Computed values

## (112̄0) CoCuSi₄ surface [#166], slab thickness = 7.7 Å
DFT-PBEsol results
electron work function: 4.65 eV

## ReSSe, 2D form
SCAN results
remark: doubtful
electron work function: 4.20 eV

## (110) CsCl-type TiCo surface, slab thickness = 6.3 Å
DFT (r2SCAN) results
remark: doubtful
electron work function: 4.21 eV

## (100) FeB-type HfSi surface, slab thickness = 13.8 Å
DFT-PBEsol results
electron work function: 2.90 eV

## RuIrSi₂, (110) thin film, ≈15 Å thick, Ru → Ni substitution at the outermost Ru sites
DFT-PBEsol results
electron work function: 4.94 eV

## (110) B2 NiAl surface, slab thickness = 4.1 Å
DFT (r2SCAN) results
electron work function: 4.87 eV
observed: work function = 4.81 eV (CsCl structure (B2), (110) face, photoemission low-energy cutoff)

## (111) L12 Pt₃Zn surface, slab thickness = 4.5 Å
DFT-PBEsol results
electron work function: 5.41 eV

## 1T-TaS₂, 2D form, 3-layer stack
optB88-vdW results
electron work function: 5.26 eV
observed: TaS2 (P-3m1): work function = 5.2 eV

## AuIn₂, (111) thin film, ≈11 Å thick, In → Al substitution at the outermost In sites
DFT-PBEsol results
electron work function: 4.35 eV

## MoSiC2 [P63mc], (11-20) surface, 7.8 Å film
DFT-PBE results
electron work function: 4.62 eV

## rutile VO2 [P42/mnm], (100) surface, 4.6 Å film
DFT-PBE results
electron work function: 5.48 eV
observed: VO2 (P21/c): work function = 4.81 eV

## (112̄0) MgZrSb₂ surface [#166], slab thickness = 8.1 Å
DFT-PBEsol results
electron work function: 4.45 eV